Computed values

SnO2 (#82) was studied in DFT (LDA), where its calculated min. direct gap equals 2.118 eV. Experiment gives SnO2 (tetragonal, P42/mnm) a band gap of 3.6 eV. Within PBE+D3, Sn substituting for Ga in Ga3AlN4 (P-43m) (8.33% Sn) (remark: doubtful) is found to have a total magnetic moment per cell of 0.282 μ_B and a maximum local spin moment of 0.084 μ_B. Within DFT (LDA), T2-phase NaNbO3 is found to have a formation energy per atom of -2.88 eV per atom. When NaNbO3 (orthorhombic perovskite, Pbcm) is measured, the formation enthalpy is -1299 kJ/mol, or -2.692 eV/atom (powder, 298 K, oxide melt solution calorimetry with thermochemical cycle). Na2CO3 (#12) was studied in DFT-r2SCAN, where its cell parameter a equals 8.812 Å, its lattice parameter b equals 5.276 Å, its unit cell dimension c equals 5.951 Å and its conventional-cell β equals 103.1 degrees. Measurements on it find a = 8.905, b = 5.237, c = 6.045 Å (on the paper's own axes). the AgNiIn(100) surface (#107) (7.9 Å thin film) was studied in DFT-r2SCAN, where its E_surf equals 1.19 J m⁻². MgCdZn2SeS3 (#8) was studied in PET-OMat-S (machine-learned potential), where its cell volume per atom equals 23.2 Å3/atom. Within vdW-DF-cx, the CsGaSe3(010) surface (#14) (12.8 Å thin film) is found to have an EA of 2.15 eV. A neutral Li self-interstitial in hcp Li (pure-element reservoirs, 48-atom supercell) was studied in SevenNet-l3i5 (machine-learned potential), where its energy of formation equals 0.60 eV. Within DFT-HSE06, a sheet of Sb2SSeTe (#160) (1L) (remark: doubtful) is found to have an EA of 4.88 eV. the InAlPSb(11-20) surface (#156) (6.4 Å thin film) was studied in DFT-PBE, where its calculated E_gap equals 0.33 eV. Within r2SCAN+D4, a neutral La vacancy defect in SrLaCuO4 (#107) (pure-element reservoirs, 35-atom supercell) (remark: doubtful: it includes the strain energy of another functional's geometry) is found to have an energy of formation of 11.05 eV. Within DFT-PBE, substitutional Hf on the Sc site in ScRuP (#189) (x_Hf = 16.7%) is found to have an electronic density of states near the Fermi level (within about 0.4 eV) of 0.412 states/eV per atom.